Calculated properties

Sn2PbSe2Te(11-20) surface (P3m1), 8.6 Å thick film by HISS+SOC => computed band gap 1.34 eV
SnHf3Se8 (P2/m), 2D sheet, 2 ML by r2SCAN+rVV10 => computed band gap 0.22 eV
Mg5In (R32), (10-10) surface, 4.7 Å film by HSE => computed band gap 0.00 eV
ordered TiS0.5Te1.5 (Pm), 2D sheet, 1-layer-thick film by HSE06+D3(BJ) => computed band gap 0.00 eV
neodymium scandate (NdScO3) (Pnma) by HISS => computed band gap 6.66 eV; vs experimental value: NdScO3 (Pnma): band gap = 5.52 eV (film, ellipsometry)
hexagonal delafossite CuYO2 by GW (G0W0@PBEsol) => computed band gap 3.79 eV; vs experimental value: CuYO2 (phase not stated): optical gap = 3.5 eV
RuP3(001) surface (P-1), 10.9 Å thick film by HSEsol => computed band gap 0.00 eV
Sc4Ag2CuAl (R-3m), (11-20) surface, 11.8 Å film by HSE => computed band gap 0.00 eV
ordered Sr1.5Ca0.5Zn(110) surface (P4mm), 8.1 Å thick film by HSE => computed band gap 0.00 eV
zinc sulfide (ZnS) (Cm) by SCAN+rVV10 => computed band gap 2.57 eV; vs experimental value: ZnS (F-43m): band gap = 3.7 eV (295 K, optical transmission)
IrRh4In5 (P4/mmm), (110) surface, 8.8 Å film by GGA-PBEsol => computed band gap 0.00 eV
Al2Zn2Sr(100) surface (I4/mmm), 6.3 Å thick film by GGA-PBEsol => computed band gap 0.00 eV
ReMoS3Se (P2/m), 2D sheet, 4 ML by rev-vdW-DF2 => computed band gap 0.00 eV
Zr5AlPb2 (I4/mcm), (101) surface, 9.9 Å film by HSE => computed band gap 0.00 eV
Ga2AlP2Sb (Cm) by GW (G0W0@r2SCAN) => computed band gap 1.47 eV
Nb5TiGe2 (Amm2) by r2SCAN+D3(BJ)-ATM => computed band gap 0.00 eV